First-principles data

Crystal & Space group & Case & Functional & Remark & Result & lab value \\
\hline
orthorhombic CrGa4 & Immm, no. 71 & - & DFT (PBEsol) & not the ground state & atomic volume 16.8 A^3/atom & - \\
trigonal hafnium ditelluride & P-3m1, no. 164 & -4.5% uniaxial strain along [1-100] & r²SCAN+rVV10 & - & lowest ω_opt(Γ) (< 0 if imaginary) 94.43 cm^-1 & - \\
orthorhombic MoFe & Cmme, no. 67 & +2% uniaxial strain along [100] & DFT (r2SCAN) & - & electronic density of states near the Fermi level (within about 0.2 eV) 0.647 states/eV per atom; spin polarisation of the electronic states near the Fermi level -2.72 %; maximum spin magnetic moment on a single atom 2.843 μ_B & - \\
MnFePdNi5 & Immm & - & MACE-MPA-0 (machine-learned potential) & - & polycrystalline shear modulus in the Voigt-Reuss-Hill approximation 93.42 GPa; Hill-averaged Young's modulus 241.4 GPa; Poisson's ratio (Hill) 0.292; longitudinal sound velocity vl (polycrystalline) 5.990 km/s; vt (polycrystal) 3.247 km/s; ΘD (elastic) 471.6 K & - \\
monoclinic SnGeO4 & P2_1/c, no. 14 & -0.5% biaxial strain in the (001) plane & HSE06@PBE & - & calculated minimum direct energy gap 2.491 eV & - \\
SrTi2HfO6 & Imm2 & - & SevenNet-0 (machine-learned potential) & - & atomic volume 12.0 A^3/atom & - \\
β′-AgZn & Pm-3m, no. 221 & - & DFT (PBEsol) & - & bulk elastic modulus 114 GPa & - \\
β-zirconium & Im-3m, no. 229 & at 1.5 GPa & DFT (r2SCAN) & - & atomic volume 22.6 A^3/atom & Zr (Im-3m) at ambient pressure: volume 23.72 Å³/atom (diffraction) \\